We ran PBEsol on Co2GaGe in Fm-3m (+0.75% uniaxial strain along [111]) and found that its average volume per atom is 12 Å³/atom.

When Ga₂AsTe in P6₃/mmc is calculated with MACE-MPA-0 (machine-learned potential), the average volume per atom is 22 Å³/atom.

When NiNbSi₃ in Cmmm (uniaxially strained by -1.6% along [001]) is calculated with HSE06, the average volume per atom is 14 Å³/atom.

We ran PBEsol on CoLa₃O in Pm-3m and found that its average volume per atom is 23 Å³/atom.

We ran HSE06 on MgLaAgPb2 in I-4m2 and found that its average volume per atom is 27 Å³/atom.

When 87R-silicon carbide (uniaxially strained by -0.75% along [1-100]) is calculated with MACE-MPA-0 (machine-learned potential), the average volume per atom is 11 Å³/atom. Measurements on unstrained SiC (R3m) find a volume of 10.34 Å³/atom (diffraction).

When SnO (tin monoxide) in Cmce is calculated with PET-OMat-S+D3(BJ) (machine-learned potential), the average volume per atom is 17 Å³/atom. Experiment gives SnO (P4/nmm) a volume of 17.46 Å³/atom (diffraction).

When Al₄CoNb₂ in Cm (magnetic moments reversed on every other (110) plane) is calculated with r2SCAN, the average volume per atom is 15 Å³/atom.

When WVNbTaTe₈ in Cm (biaxially strained by +1.5% in the (100) plane) is calculated with rVV10, the average volume per atom is 28 Å³/atom.

We ran PBEsol on Sr₃Pb₃N₂Bi₂ in P-3m1 (pressurized to 1 GPa) and found that its average volume per atom is 26 Å³/atom.

When La₄SiGeBr₄ in P2/m is calculated with PET-MAD-S 1.6+D3(BJ) (machine-learned potential), the average volume per atom is 32 Å³/atom.

When VPbO₃ in P4/mmm is calculated with r2SCAN+rVV10, the average volume per atom is 11 Å³/atom. As measured, VPbO3 (P4mm) has a volume of 13.49 Å³/atom (293 K, diffraction).

When Ag2TeI6 in R-3 is calculated with r2SCAN+D3(BJ), the average volume per atom is 36 Å³/atom.

We ran LDA on Li₇Rh in Fm-3m and found that its average volume per atom is 15 Å³/atom.

When MgHgZn3Se5 in Imm2 is calculated with HSE06, the average volume per atom is 25 Å³/atom.

We ran PBEsol+U on NiO in R-3m (-0.75% uniaxial strain along [1-100]) and found that its average volume per atom is 9 Å³/atom. Experimentally, unstrained NiO (Fm-3m) has a volume of 9.12 Å³/atom (diffraction).

We ran HISS on MnB2GeO6 in R-3 (spins alternating (10-10) planes) and found that its average volume per atom is 9 Å³/atom.

We ran PET-MAD-S 1.6 (machine-learned potential) on Hf3ZrSb2As2 in P-3m1 (P-3m1 order with 5% unlike pairs) and found that its average volume per atom is 22 Å³/atom.

We ran PBEsol on NbLa₂MgO₆ in R-3 and found that its average volume per atom is 12 Å³/atom.

We ran r2SCAN on CdTiO₃ (cadmium titanate) in Pmc2₁ and found that its average volume per atom is 11 Å³/atom. As measured, CdTiO3 (Pna21) has a volume of 11.03 Å³/atom (diffraction).

When C₉H₅F₃MoO₃ in P1 (pressurized to 4 GPa) is calculated with rVV10, the average volume per atom is 10 Å³/atom. When C9H5F3MoO3 (P1) at ambient pressure is measured, the volume is 12.06 Å³/atom (123 K, diffraction).

We ran PBEsol on Co₃Ru₄Mo in Cmm2 (pressurized to 1.5 GPa) and found that its average volume per atom is 12 Å³/atom.

We ran GFN1-xTB (tight binding) on guanajuatite (bismuth(III) selenide) (uniaxially strained by -0.75% along [010]) (remark: doubtful: it relaxed to a cell whose proportions differ from the given one's by over 8%) and found that its average volume per atom is 25 Å³/atom. Experiment gives unstrained Bi2Se3 (Pnma) a volume of 28.11 Å³/atom (diffraction).

When Ba2CaCu2Tl2O8 in I4/mmm (+0.8% uniaxial strain along [100]) is calculated with PBEsol, the average volume per atom is 15 Å³/atom. When unstrained Ba2CaCu2Tl2O8 (I4/mmm) is measured, the volume is 14.52 Å³/atom (diffraction).

When Mg₄ZnSeTe₄ in Imm2 is calculated with PET-OMat-S (machine-learned potential), the average volume per atom is 32 Å³/atom.

We ran PET-OMat-S (machine-learned potential) on Al₂CdNi₃ in P4/mmm and found that its average volume per atom is 13 Å³/atom.

When Al₇InN₂P₆ in Pmm2 is calculated with PET-OMAD-S (machine-learned potential), the average volume per atom is 18 Å³/atom.

We ran PBEsol on NiScNSe in P4/mmm and found that its average volume per atom is 14 Å³/atom.

When Si₃GeC₄ in Amm2 (pressurized to 3 GPa) is calculated with PBEsol, the average volume per atom is 11 Å³/atom.

When Ni₅Mn in P-62m (biaxially strained by -1.5% in the (0001) plane) is calculated with HSE06 (remark: doubtful), the average volume per atom is 11 Å³/atom.

When ZrZnCu₂SSe₃ in P1 is calculated with r2SCAN, the average volume per atom is 22 Å³/atom.

When InTlCl₆ in C2 (biaxially strained by -3.6% in the (001) plane) is calculated with r2SCAN+D3(BJ), the average volume per atom is 26 Å³/atom.